With HSE06, we obtain for CsRhMo2O8 (P-3m1, trigonal) a computed band gap Eg of 3.5 eV.
With HSE06, we obtain for TaO2 (I4_1/amd, tetragonal) a computed band gap Eg of 0.0 eV. As measured, TaO2 (P42/mnm) has a band gap of 0.3 eV (film, spectroscopic ellipsometry).
With HSE06, we obtain for CrMn2As4 (C2/m, monoclinic) a computed band gap Eg of 0.0 eV.
With HSE06, we obtain for CaAu2Si (Cmcm, orthorhombic) a computed band gap Eg of 0.0 eV.
Calculations on Fe3Ge (I4/mmm) with r²SCAN yield a computed band gap Eg of 0.0 eV.
Calculations on K3NaNp2Te6 (C2/m, monoclinic) with HSE06 yield a computed band gap Eg of 1.7 eV.
With HSE06, we obtain for MgZrN2 (I4_1/amd, tetragonal) a computed band gap Eg of 1.6 eV.
Calculations on YMgCu (C2/m, monoclinic) with r²SCAN yield a computed band gap Eg of 0.0 eV.
With r2SCAN+rVV10, we obtain for KAuBr4 (P2_1/c, monoclinic) a computed band gap Eg of 1.0 eV.
With r²SCAN, we obtain for Ba5Pt2Sn (I4/mcm) a computed band gap Eg of 0.0 eV.
With r²SCAN, we obtain for La3Y13 (Amm2, orthorhombic) a computed band gap Eg of 0.0 eV.
Calculations on C6H4N3Cl (P-1, triclinic) with HSE06 yield a computed band gap Eg of 3.7 eV.
With r²SCAN, we obtain for Hf2Pt2InBi (I-42d, tetragonal) a computed band gap Eg of 0.9 eV.
With HSE06, we obtain for K3Ce2HfSe6 (C2/m, monoclinic) a computed band gap Eg of 0.0 eV.
With r²SCAN, we obtain for Pt12Ga3Sb (P4/mmm) a computed band gap Eg of 0.0 eV.
Calculations on Na3EuTi2Nb2O12 (P1, triclinic) with r²SCAN yield a computed band gap Eg of 0.6 eV.
Calculations on AuBr (P42/ncm) with HSE06 yield a computed band gap Eg of 2.5 eV.
With HSE06, we obtain for Cs3CeF6 (Fm-3m, cubic) a computed band gap Eg of 3.0 eV.
Calculations on YMgAg2 (P6_3/mmc, hexagonal) with r²SCAN yield a computed band gap Eg of 0.0 eV.
Calculations on CaHf2TiN4 (Imma, orthorhombic) with r²SCAN yield a computed band gap Eg of 0.0 eV.
With HSE06, we obtain for ZnBeSe2 (Pna2_1, orthorhombic) a computed band gap Eg of 3.6 eV.
Calculations on rhombohedral AgTaO3 (R3c, rhombohedral) with HSE06 yield a computed band gap Eg of 3.5 eV.
With HSE06, we obtain for Tb2ZrS5 (Pnma, orthorhombic) (remark: 4f levels left out) a computed band gap Eg of 2.0 eV.
With HSE06, we obtain for SrLa2Se3 (P-3m1) a computed band gap Eg of 0.0 eV.